Simulation summary

[r²SCAN+SOC] lithia (No. 62), substitutional Re impurity at the Li site (3-fold site), doped with 12.5% rhenium (remark: doubtful: the moment doesn't fit the electron count, so bands are partly filled on this k-mesh): net spin moment of the cell = 0.761 μB, largest spin moment on one atom = 0.663 μB, largest orbital moment on one atom, in size = 0.103 μB
[r²SCAN] (110)-oriented Rb2AcOsO6 surface (No. 225), film thickness 12.3 Å: computed band gap = 0.0 eV
[HISS] Ti2MoSb (P4/mmm), (110) surface, 9.6 Å film: work function = 4.3 eV
[DD-RSH-CAM] lithium niobate-type magnesium metatitanate, substitutional Mn impurity at the Ti site, doped with 12.5% manganese: computed widest gap near the Fermi level = 5.024 eV, computed gap between filled and empty levels = 5.024 eV, net spin moment of the cell = 3 μB, largest spin moment on one atom = 2.993 μB [measured: undoped MgTiO3 (geikielite, R-3): band gap = 3.7 eV]
[GGA-PBEsol] BaAg2GeSeS3 (No. 8): hole mass (harmonic mean over directions) = 0.470 m_e
[HSE] Ca2MnO3 (Immm): elastic Debye temperature = 607.2 K
[r²SCAN+rVV10] Zr2CoSi (Pmc21), (010) surface, 15.9 Å film: computed band gap = 0.0 eV
[GGA-PBEsol] La2ScPt3Si4 (No. 115), neutral Sc on the Pt site (5-fold site), 30 atoms/cell: density of states within about 0.4 eV of the Fermi level = 0.446 states/eV per atom
[DSH] ferroelectric LN (No. 161): computed widest gap near the Fermi level = 6.013 eV, computed gap between filled and empty levels = 6.013 eV [measured: optical gap = 3.78 eV (single crystal, indirect, non-reduced crystal, optical absorption)]
[MS2] germanium monotelluride (No. 83): volume = 31 Å³/atom [measured: GeTe (Fm-3m): volume = 27.16 Å³/atom (diffraction)]
[HSE] Sc3RuAl2 (No. 123), substitutional Fe impurity at the Ru site, 1 out of 4: substitution energy = 2.4 eV
[HSE] (110)-oriented MgSc2Zn surface (No. 123), film thickness 4.7 Å: computed band gap = 0.0 eV
[GGA-PBEsol] Al6NAsSb4 (C2): formation energy = -0.2 eV/atom
[r²SCAN] C3Sn3Si2 (No. 8): electron effective mass = 0.34 m_e
[optB86b-vdW] (100)-oriented YTaAl surface (No. 129), film thickness 10.1 Å: work function = 3.7 eV
[BEEF-vdW] (0001)-oriented TiZn6 surface (No. 166), film thickness 20.7 Å: density of states within about 0.2 eV of the Fermi level = 0.490 states/eV per atom